First-principles data

## β-CoGa
r²SCAN results
shear modulus: 93 GPa
Young's modulus: 239 GPa

## CaNiCo2O6 (space group C2/m, #12)
r2SCAN+rVV10 results
shear modulus: 75 GPa
Young's modulus: 190 GPa

## KNiO2 (space group C2/m, #12)
r2SCAN+U results
shear modulus: 20 GPa
Young's modulus: 51 GPa

## Na6Cu3Ti2GeO12 (space group P-1, #2)
r2SCAN+U results
shear modulus: 64 GPa
Young's modulus: 161 GPa

## ZnAlAsSe (space group P3m1)
r²SCAN results
shear modulus: 37 GPa
Young's modulus: 93 GPa

## Sb2SeS2 (space group Pnma, #62)
r2SCAN+rVV10 results
shear modulus: 17 GPa
Young's modulus: 43 GPa

## SnWO4 (space group Pnna, #52)
r²SCAN results
shear modulus: 44 GPa
Young's modulus: 111 GPa

## Li3AgPb2Te4 (space group P-3m1, #164)
r2SCAN+rVV10 results
shear modulus: 18 GPa
Young's modulus: 47 GPa

## NaMg2Si4As7 (space group P21, #4)
DFT-LDA results
shear modulus: 23 GPa
Young's modulus: 62 GPa

## YNiGa2 (space group Cmcm, #63)
DFT-LDA results
shear modulus: 57 GPa
Young's modulus: 145 GPa

## BeI2 (space group Fdd2)
r²SCAN results
shear modulus: 5 GPa
Young's modulus: 12 GPa

## Ti2AlC MAX phase
r²SCAN results
shear modulus: 124 GPa
Young's modulus: 289 GPa
experiment: shear modulus = 118 GPa (polycrystal, ultrasonic speeds of sound), Young's modulus = 277 GPa (MAX phase)

## CuAg2Ge2Si3P6 (space group I-42m, #121)
r²SCAN results
shear modulus: 45 GPa
Young's modulus: 114 GPa

## Cu13Cd2Sn3 (space group I-4m2, #119)
r²SCAN results
shear modulus: 48 GPa
Young's modulus: 126 GPa

## ScZr4Ru3 (space group P4/mmm, #123)
GGA-PBEsol results
shear modulus: 57 GPa
Young's modulus: 149 GPa

## PbMnSBr2 (space group Pnma, #62)
r2SCAN+U+rVV10 results
shear modulus: 17 GPa
Young's modulus: 46 GPa

## InGaP2 (space group P3m1)
r²SCAN results
shear modulus: 42 GPa
Young's modulus: 107 GPa

## SiC4 (space group Pn-3m, #224)
r²SCAN results
shear modulus: 10 GPa
Young's modulus: 30 GPa

## GeSiB5 (space group C2, #5)
r²SCAN results
shear modulus: 144 GPa
Young's modulus: 333 GPa

## MgWSiO6 (space group P312, #149)
r²SCAN results
shear modulus: 177 GPa
Young's modulus: 433 GPa

## Tl2Au4S3 (space group Pmmn)
r²SCAN results
shear modulus: 10 GPa
Young's modulus: 26 GPa

## Cu3Hg (space group P63/mmc, #194)
r²SCAN results
shear modulus: 34.9 GPa
Young's modulus: 96.2 GPa

## HgIn4As5 (space group I-4, #82)
r²SCAN results
shear modulus: 19 GPa
Young's modulus: 52 GPa

## MgZn4S5 (space group I-4)
r2SCAN+rVV10 results
shear modulus: 31 GPa
Young's modulus: 82 GPa

## Sc4AsSe4 (space group I4/m, #87)
r²SCAN results
shear modulus: 46 GPa
Young's modulus: 113 GPa

## HfSiTe (space group I4/mmm)
r2SCAN+D4 results
shear modulus: 38 GPa
Young's modulus: 90 GPa

## LaSn3 (space group Cmcm, #63)
DFT-LDA results
shear modulus: 36 GPa
Young's modulus: 90 GPa
experiment: LaSn3 (Pm-3m): Young's modulus = 64 GPa (nanoindentation)

## Tl2Sb2O(PO4)2 (space group P21/c)
GGA-PBEsol results
shear modulus: 11 GPa
Young's modulus: 28 GPa

## Ag2AuIrS4 (space group Pbam, #55)
r²SCAN results
shear modulus: 28 GPa
Young's modulus: 75 GPa

## LiMoO2 (space group I41/amd, #141)
r2SCAN+U results
shear modulus: 91 GPa
Young's modulus: 223 GPa

## MgMnPd (space group P4/nmm, #129)
r²SCAN results
shear modulus: 36 GPa
Young's modulus: 94 GPa

## Ti7Fe17Si8 (space group Fm-3m, #225)
r²SCAN results
shear modulus: 161 GPa
Young's modulus: 397 GPa